Simulation summary

## Y2Pt2Ag (Immm)
HSE06 hybrid DFT results
mean atomic volume: 21.3 A^3/atom

## ordered Mg0.5Zn0.5S0.75Te0.25 (Amm2)
HSE06 hybrid DFT results
mean atomic volume: 23.6 A^3/atom

## LaAg2Au2 (Immm)
r2SCAN meta-GGA results
mean interatomic distance between silver and its 9 nearest neighbouring atoms: 3.001 angstrom

## CuAu2 (C2/m)
SevenNet-l3i5 (machine-learned potential) results
mean atomic volume: 16.2 A^3/atom

## Ag1 Ca1 Cl1 Se1 (R-3m)
revPBE0 results
theoretical band-gap energy: 3.38 eV

## LaScGa2 (P4/mmm)
DFT (PBEsol) results
incompressibility: 71 GPa

## I1 Mg1 Sb1 Se2 (C2/m)
HSE06 hybrid DFT results
theoretical minimum direct band gap: 1.921 eV

## CaMgInZn3 (I4/mmm)
DFT-LDA results
mean atomic volume: 19.2 A^3/atom

## B1 Ga1 P2 (P-4m2)
DFT-LDA results
theoretical band-gap energy: 0.30 eV

## F6 In1 La1 (Fm-3m), (001) biaxial strain, ε = +2%
r2SCAN+D4 results
strain energy: 10.30 meV atom⁻¹
mean biaxial stress (tension positive): 3.677 GPa

## As1 Pd1 Sb1 (Pmn2_1), (001) biaxial strain, ε = -0.8%
SevenNet-0 (machine-learned potential) results
remark: doubtful: it relaxed to a cell whose proportions differ from the given one's by over 8%
strain energy: 0.622 meV atom⁻¹
mean biaxial stress (tension positive): -0.550 GPa

## TiCu2Al (Fm-3m), +1.6% biaxial strain in the (001) plane
HISS results
lowest Γ-point phonon frequency excluding acoustic modes (imaginary reported as negative): 146.9 1/cm

## Ca1 Ir1 Zr1 (P4/nmm)
DFT (PBEsol) results
elastic stiffness constant C33: 86.27 GPa
elastic stiffness constant C44: 8.12 GPa
direction-averaged Drude plasma frequency: 3.469 eV
ħω_p,ab: 4.001 eV
c-axis unscreened plasma energy: 2.022 eV
(ρλ)_avg over directions: 13.32 10⁻¹⁶ Ω m²

## B5N4As (I-4), on the lattice of B5N4P
HSE06 hybrid DFT results
theoretical band-gap energy: 4.21 eV

## Co1 Fe2 (P-3m1)
r2SCAN+rVV10 results
near-Fermi-level density of states (DOS, window half-width ≈ 0.2 eV): 0.340 states/eV per atom
spin polarisation of the electronic states near the Fermi level: -24.43 %
maximum spin magnetic moment on a single atom: 2.951 μB

## Ag1 Ca1 In1 Se3 (Cm)
DFT-LDA results
theoretical minimum direct band gap: 0.239 eV

## Bi2 S2 Se1 (R-3m), +1.6% axial strain in the [1-100] direction
HSE06+D3(BJ) results
remark: without LO-TO splitting
top zone-centre optical mode: 270 1/cm

## Ag1 O3 P1 (C2/m)
r2SCAN meta-GGA results
mean atomic volume: 10.9 A^3/atom
lab value: Ag1 O3 P1 (P21/c): volume = 13.24 Å³/atom (293 K, diffraction)

## Cu1 Zr3 (P4/mmm)
PET-OMat-S (machine-learned potential) results
formation energy: -0.09 eV per atom

## Ba3 Mg1 Se4 (Pm-3m)
r2SCAN meta-GGA results
formation energy: -1.95 eV per atom

## ordered Hg0.5Zn0.5Se0.75Te0.25 (C2)
HSE06 hybrid DFT results
theoretical minimum direct band gap: 0.892 eV
harmonic average of the effective mass of holes over crystal directions: 0.168 mₑ

## ordered Cs0.5K0.5CaSb (P4mm)
DFT-LDA results
theoretical band-gap energy: 1.33 eV

## Cu2 Si1 Sr1 (P6_3/mmc)
HSE06 hybrid DFT results
mean atomic volume: 20.0 A^3/atom

## RbLiHgF6 (P312)
r2SCAN meta-GGA results
mean atomic volume: 17.3 A^3/atom